{"formula": "CSe2", "sg": "Pbcn", "case": "at 6 GPa", "xc": "r²SCAN+D3(BJ)", "remark": "doubtful", "hole conductivity effective mass (directional harmonic mean) [m₀]": 0.379}
{"formula": "monoclinic Ag2HfSSe2", "sg": "C2/m, #12", "xc": "GGA-PBEsol", "hole conductivity effective mass (directional harmonic mean) [m₀]": 0.691, "median optical transition energy [eV]": 3.547}
{"formula": "orthorhombic PbHg3STe3", "sg": "Pmm2, #25", "xc": "MVS", "hole conductivity effective mass (directional harmonic mean) [m₀]": 1.407}
{"formula": "cubic Ni2SiO4", "sg": "Fd-3m, #227", "case": "biaxial ε∥ = +2%, (001) plane", "xc": "GGA-PBEsol", "hole conductivity effective mass (directional harmonic mean) [m₀]": 1.441, "largest local spin magnetic moment μ_spin [μB]": 1.555, "E(ε) − E(0) [meV atom⁻¹]": 7.900, "half-trace of the in-plane stress tensor (compression negative) [GPa]": 6.916, "observed": "Ni2SiO4 (Pnma): ordered moment 2.08 μB (for Ni, the larger of two sites' moments, at 2 K, by neutron diffraction, on a powder)"}
{"formula": "rhombohedral K5HF4", "sg": "R-3m, #166", "xc": "r²SCAN", "hole conductivity effective mass (directional harmonic mean) [m₀]": 4.247}
{"formula": "beta-PbO", "sg": "Pbcm, #57", "case": "+1.6% uniaxial deformation along [001], cell otherwise fixed", "xc": "r²SCAN+D3(BJ)", "remark": "doubtful", "hole conductivity effective mass (directional harmonic mean) [m₀]": 9.175}
{"formula": "orthorhombic YAlO3", "case": "biaxial ε∥ = +0.5%, (001) plane", "xc": "GGA-PBEsol", "hole conductivity effective mass (directional harmonic mean) [m₀]": 1.104, "E(ε) − E(0) [meV atom⁻¹]": 0.464, "half-trace of the in-plane stress tensor (compression negative) [GPa]": 1.774}
{"formula": "cubic Kr", "sg": "Fm-3m, #225", "case": "at 4 GPa", "xc": "mTASK", "remark": "doubtful", "hole conductivity effective mass (directional harmonic mean) [m₀]": 1.472}